First-principles data

2H-AgGaO₂ [P6₃/mmc] / r2SCAN (remark: without LO-TO splitting) / highest optical phonon frequency at Γ 700 1/cm [observed: AgGaO2 (3-layer polytype, R-3m): highest zone-centre phonon = 674 cm⁻¹ (powder, Raman)]
Ba₂OS [Cmc2₁] / r2SCAN+rVV10 (remark: has imaginary modes; without LO-TO splitting) / highest optical phonon frequency at Γ 353 1/cm
S₈V₇ [P1̄] / PBEsol+U (remark: without LO-TO splitting) / highest optical phonon frequency at Γ 365 1/cm
Rb2KMoF6 [Fm-3m] / r2SCAN+U (remark: has imaginary modes; without LO-TO splitting) / highest optical phonon frequency at Γ 545 1/cm
Se₄Sn₅ [P2₁/c] / r2SCAN+rVV10 (remark: without LO-TO splitting) / highest optical phonon frequency at Γ 202 1/cm
Se₄Sn₂Zr [Pbam] / r2SCAN+rVV10 (remark: without LO-TO splitting) / highest optical phonon frequency at Γ 229 1/cm
S₈V₅ [C2/m] / r2SCAN+U (remark: without LO-TO splitting) / highest optical phonon frequency at Γ 419 1/cm
Sr8Bi4OF2 [I4/mmm] / r2SCAN+rVV10 (remark: has imaginary modes; without LO-TO splitting) / highest optical phonon frequency at Γ 303 1/cm
As₄Si₂Sn [P4̄2m] / r2SCAN (remark: without LO-TO splitting) / highest optical phonon frequency at Γ 415 1/cm
AgAsPtS₂ [Cmc2₁] / r2SCAN (remark: without LO-TO splitting) / highest optical phonon frequency at Γ 374 1/cm
Ba₃MgO₆Rh [R3̄c] / r2SCAN (remark: without LO-TO splitting) / highest optical phonon frequency at Γ 600 1/cm
CoMn₄O₈ [C2/m] / r2SCAN+U (remark: without LO-TO splitting) / highest optical phonon frequency at Γ 617 1/cm
B₅LaMgO₁₀ [P2₁/c] / r2SCAN (remark: without LO-TO splitting) / highest optical phonon frequency at Γ 1460 1/cm
Mo3Sb7 [Im-3m] / r2SCAN (remark: without LO-TO splitting) / highest optical phonon frequency at Γ 236 1/cm
Cs2BeSe2 [Cmmm] / r2SCAN+rVV10 (remark: without LO-TO splitting) / highest optical phonon frequency at Γ 937 1/cm
O₈SmTlW₂ [C2/c] / r2SCAN (remark: without LO-TO splitting) / highest optical phonon frequency at Γ 928 1/cm
zinc blende MgSe [F4̄3m] / r2SCAN+rVV10 (remark: without LO-TO splitting) / highest optical phonon frequency at Γ 277 1/cm
O₉Pb₃Ti₂Zr [Pmm2] / r2SCAN (remark: without LO-TO splitting) / highest optical phonon frequency at Γ 734 1/cm
Cl₆Cs₂Ti [Fm3̄m] / r2SCAN+rVV10 (remark: without LO-TO splitting) / highest optical phonon frequency at Γ 326 1/cm
B₂CoIr₅Mg₂ [P4/mbm] / r2SCAN (remark: without LO-TO splitting) / highest optical phonon frequency at Γ 589 1/cm
TbBi2O4I [P4/mmm] / r2SCAN (remark: without LO-TO splitting) / highest optical phonon frequency at Γ 534 1/cm
orthorhombic In₂O₁₂W₃ / r2SCAN (remark: without LO-TO splitting) / highest optical phonon frequency at Γ 1032 1/cm
F₆Li₂Rh [P4₂/mnm] / PBEsol+U (remark: has imaginary modes; without LO-TO splitting) / highest optical phonon frequency at Γ 641 1/cm
CrF₅Ti [C2/m] / r2SCAN+U (remark: has imaginary modes; without LO-TO splitting) / highest optical phonon frequency at Γ 598 1/cm
C14H10CoN8O2 [C2/m] / r2SCAN+rVV10 (remark: has imaginary modes; without LO-TO splitting) / highest optical phonon frequency at Γ 3255 1/cm
GeSbTe [Pnna] / r2SCAN+rVV10 (remark: without LO-TO splitting) / highest optical phonon frequency at Γ 262 1/cm
Ba₃Ga₂O₈Sn [P3̄m1] / r2SCAN (remark: has imaginary modes; without LO-TO splitting) / highest optical phonon frequency at Γ 782 1/cm
K₂S₂SeTh [C2/m] / r2SCAN+rVV10 (remark: without LO-TO splitting) / highest optical phonon frequency at Γ 278 1/cm
BiSbTeSe2 [R3m] / r2SCAN+rVV10 (remark: without LO-TO splitting) / highest optical phonon frequency at Γ 187 1/cm [observed: highest zone-centre phonon = 186.6 cm⁻¹ (5 K, polarised Raman scattering)]
As₄BaCa₆O₁₇ [R3̄m] / r2SCAN (remark: has imaginary modes; without LO-TO splitting) / highest optical phonon frequency at Γ 886 1/cm
O₇Sc₂Zr₂ [C2/m] / r2SCAN (remark: without LO-TO splitting) / highest optical phonon frequency at Γ 895 1/cm
AlGa₃Se₄ [P6₃mc] / r2SCAN+rVV10 (remark: without LO-TO splitting) / highest optical phonon frequency at Γ 418 1/cm